PdSeO3 (P2_1/m, #11)
functional: HSE06+D3
V/N: 15 A^3/atom
experimental value: volume = 15.14 Å³/atom (193 K, diffraction)

GaF3 (Pm-3m, #221)
functional: r2SCAN meta-GGA
V/N: 13 A^3/atom
experimental value: GaF3 (R-3c): volume = 11.77 Å³/atom (293 K, diffraction)

Au4TlPbSb2 (Pm, #6)
functional: DFT (PBEsol)
V/N: 24 A^3/atom

TiPN3 (Amm2, #38)
functional: r2SCAN meta-GGA
V/N: 13 A^3/atom

TiO(C4O4) (P4)
functional: r2SCAN+rVV10
V/N: 13 A^3/atom

BaSrZnN2 (P4/mmm, #123)
functional: r2SCAN+rVV10
V/N: 21 A^3/atom

L12 Pt3Sn
functional: DFT-LDA
V/N: 16 A^3/atom
experimental value: volume = 16.00 Å³/atom (diffraction)

Na2Si3O7 (P21/c)
functional: r2SCAN+rVV10
V/N: 13 A^3/atom

PbBiO (P21/m)
functional: rev-vdW-DF2
V/N: 28 A^3/atom

Be2PdS3 (P42/mmc)
functional: HSE06 hybrid DFT
V/N: 16 A^3/atom

L12 MgAg3 (Pm-3m)
functional: DFT (PBE)
V/N: 18 A^3/atom
experimental value: volume = 17.34 Å³/atom (diffraction)

BaSrNH (R3m, #160)
functional: r2SCAN+rVV10
V/N: 21 A^3/atom